[r2SCAN+rVV10] O3-type NaCrS2 (R-3m): highest spin moment of any atom = 2.816 Bohr magnetons; vs experimental value: ordered moment 3 μB (O3-type layered, rhombohedral, for Cr, quoted experimental value)
[PBE] VTi2HfO8 (Cm): highest spin moment of any atom = 0.928 Bohr magnetons, ΔE_mix vs. Cm Ti3VO8 and Cm Hf3VO8 = 10.13 meV/atom
[PBEsol] Mg16O15N (Im-3m): highest spin moment of any atom = 0.436 Bohr magnetons
[PBEsol] (010) CoFeLi2O4 surface (C2/m), 4.2 Å film: highest spin moment of any atom = 2.734 Bohr magnetons
[PBE] FeLaSr2O6 (R-3): highest spin moment of any atom = 2.433 Bohr magnetons
[PBE] VNb4S8 (P6_3/mmc): highest spin moment of any atom = 1.987 Bohr magnetons
[r²SCAN] A-type Gd2O3: highest spin moment of any atom = 6.749 Bohr magnetons
[PBE] GeSiO4 (Cmmm), point defect N_O (next to 2 Ge and 1 Si), 1 in 16 (remark: doubtful): highest spin moment of any atom = 0.549 Bohr magnetons
[PBEsol] FeAlBi2O6 (R3) (remark: not the ground state): highest spin moment of any atom = 3.950 Bohr magnetons
[PW91] VCrO3 (R32): highest spin moment of any atom = 2.500 Bohr magnetons
[LAK] B2 CoFe: highest spin moment of any atom = 3.109 Bohr magnetons; vs experimental value: ordered moment 2.9 μB (for Fe, ordered alloy, neutron diffraction and magnetometer)
[PBEsol] MnCs2F6 (Fm-3m): highest spin moment of any atom = 2.375 Bohr magnetons
[r2SCAN+rVV10] AlVLi2O4 (Pmmn): highest spin moment of any atom = 1.443 Bohr magnetons
[PBE] rhombohedral CrBr3, 2D form, 3 layers: highest spin moment of any atom = 2.761 Bohr magnetons
[PBE] ReNa2I6, 2D form: highest spin moment of any atom = 2.302 Bohr magnetons
[PBEsol] FeCl3 (P312): highest spin moment of any atom = 3.898 Bohr magnetons; vs experimental value: FeCl3 (rhombohedral): ordered moment 4.3 μB (for Fe, neutron diffraction)
[PBEsol] Cu2CeSiGe (I4mm): highest spin moment of any atom = 0.224 Bohr magnetons
[PBEsol] Mg2Mn3O8 (C2/m): highest spin moment of any atom = 2.752 Bohr magnetons
[PBE+D3(BJ)] zinc-blende BP (F-43m), neutral point defect Va_P, 32-atom cell: highest spin moment of any atom = 0.094 Bohr magnetons
[mBJ] GeTi2VO8 (Cmm2): highest spin moment of any atom = 0.879 Bohr magnetons
[PBEsol] ZnCd2Te3 (I-4m2), point defect Mn_Zn, 1 in 5: highest spin moment of any atom = 4.152 Bohr magnetons
[PBEsol+U] double perovskite ReCoSr2O6: highest spin moment of any atom = 2.421 Bohr magnetons
[SCAN] MnAl2O4 spinel (Fd-3m): highest spin moment of any atom = 4.444 Bohr magnetons; vs experimental value: ordered moment 3.7 μB (spinel, for Mn, neutron diffraction)
[r²SCAN] In2MnO4 (I4_1/amd): highest spin moment of any atom = 4.084 Bohr magnetons
[HSE03] TiSi, film with its surfaces parallel to the (010) planes, about 7 Å thick, with Cu for the outermost Si: highest spin moment of any atom = 0.905 Bohr magnetons
[PBEsol] LaBiAl2O6 (R32), Ti substituting for Bi, 1 in 4: highest spin moment of any atom = 0.886 Bohr magnetons
[PBEsol] CoCr2O4 (I41/amd): highest spin moment of any atom = 2.703 Bohr magnetons
[PBEsol] TiBr3, 2D form: highest spin moment of any atom = 0.897 Bohr magnetons
[PBEsol+U] MnSb2F12, sheet: highest spin moment of any atom = 4.693 Bohr magnetons
[PBEsol] LiCoPO4 (I-4), (100) surface, 7.1 Å film: highest spin moment of any atom = 2.544 Bohr magnetons
[HSE06] Fe7CoN2 (P4/mmm): highest spin moment of any atom = 3.171 Bohr magnetons
[PBEsol] Mn2Na2AsSb (P4mm): highest spin moment of any atom = 3.443 Bohr magnetons